Within PBE+D3, BaGaGeH (P3m1) (+3% biaxial strain in the (11-20) plane) is found to have a min. optical phonon freq. at Γ (imag. as negative) of 84.32 1/cm. Rb$_2$PdAgF$_6$ (Fm-3m) was studied in rev-vdW-DF2, where its density of electronic states g(E) within roughly 0.2 eV on either side of the Fermi level equals 0.381 states/eV per atom. WC-type MoN (P-6m2) was studied in LAK, where its density of electronic states g(E) within roughly 0.2 eV on either side of the Fermi level equals 0.566 states/eV per atom and its average v$_F$ equals 6.141 10⁵ m/s. Ca$_3$VSe$_4$ (Pm-3m) was studied in r2SCAN, where its magnetization M equals 0.00 μB per atom. Within EAM (force field), PdAu$_3$ (P-6m2) is found to have a bulk modulus B$_0$ of 171 GPa. Within MACE-MPA-0 (machine-learned potential), BaSrHfRuO$_6$ (F-43m) is found to have a bulk modulus B$_0$ of 167 GPa. Within PBEsol, a two-dimensional (2D) nanosheet of InS (on the lattice of InSe) is found to have a conduction band minimum below the vacuum level of 4.94 eV. Within PBE, rock salt KCl (Fm-3m) (remark: without LO-TO splitting) is found to have a highest optical phonon frequency at Γ of 125 1/cm. When it is measured, the highest zone-centre phonon is 145.4 cm⁻¹. Within MACE-MPA-0 (machine-learned potential), β-Li$_3$N (+1.5% biaxial strain in the (10-10) plane) is found to have a mean atomic volume of 8.8 Å³/atom. As measured, unstrained Li3N (P6/mmm) has a volume of 11.36 Å³/atom (diffraction). NbAg (P4/nmm) was studied in PBEsol, where its density of electronic states g(E) within roughly 0.2 eV on either side of the Fermi level equals 0.759 states/eV per atom. Within LDA, InGa$_3$PAs$_3$ (Pm) (-2.25% uniaxial strain along [010]) is found to have a calculated bandgap energy of 0.00 eV. In$_3$AsSb$_2$ (Imm2) was studied in PBEsol, where its cell parameter a equals 4.506 Å, its cell parameter along the b axis equals 13.50 Å, its c equals 6.334 Å, its mass per unit volume equals 5.715 g/cm³ and its mean nearest-neighbour distance equals 2.695 Å.